First-principles data

| compound | space group | case | method | remark | result | measured |
|---|---|---|---|---|---|---|
| GeTe | - | free-standing 2D crystal | HISS | - | calculated max. energy gap near E_F 2.674 eV; calculated E_LUMO − E_HOMO 2.674 eV | - |
| V7Ni | Im-3m | - | vdW-DF | - | D(E) averaged from about 0.4 eV below to about 0.4 eV above E_F 1.373 states/eV per atom | - |
| hexagonal PdTe | - | - | SCAN+rVV10 | - | average volume per atom 21.0 Å^3/atom | volume 21.17 Å³/atom (diffraction) |
| Mg4SrBa5 | P4/mmm, #123 | Ca dopant on a Ba site (4-fold site), 1 in 20 | PBEsol | - | D(E) averaged from about 0.4 eV below to about 0.4 eV above E_F 1.066 states/eV per atom | - |
| Fe2YGe2 | I4/mmm, #139 | - | PBEsol | - | D(E) averaged from about 0.4 eV below to about 0.4 eV above E_F 0.939 states/eV per atom; spin polarization near E_F -40.11 %; maximum local spin moment 0.641 μ_B | - |
| La2AgCu3Al4 | P-4m2 | neutral Cu-on-Al antisite (site 3 of 3), 30-atom cell | PBEsol | - | D(E) averaged from about 0.4 eV below to about 0.4 eV above E_F 0.645 states/eV per atom | - |
| ZrTe2 | P63mc, #186 | free-standing 2D crystal, 3 layers | r2SCAN+D3(BJ) | doubtful: the result may have an error that comes from the set-up or the analysis | WF 4.97 eV | - |
| Ni5Ti | Cmmm, #65 | (0 1 0) surface, 5.3 Å film | LDA | doubtful: it includes the strain energy of another functional's geometry | surface energy γ 3.02 J/m2 | - |
| PdK5O2I | P4/mmm, #123 | neutral I monovacancy, 36-atom cell, from the pure elements | PBEsol | - | defect formation energy 3.75 eV | - |
| Ir2Cr | - | (001)-oriented film, about 8 Å thick ({0001} on the underlying hexagonal axes), with Pd for the outermost Ir | PBEsol | - | mean nearest-neighbour distance 2.576 Å; vertical height h between the lowest and highest atoms 6.652 Å; distance from a substituent to the closest unsubstituted atom of the slab 2.622 Å | - |
| RbK5Br6 | Cm, #8 | - | r2SCAN+D4 | - | ⟨ε_∞⟩ 2.451; static refractive index n(0) averaged over directions 1.566 | - |
| Ni2Ce2Mg | P4/mbm, #127 | (1 0 0) surface, 11.2 Å film | PBEsol | - | surface energy γ 1.41 J/m2 | - |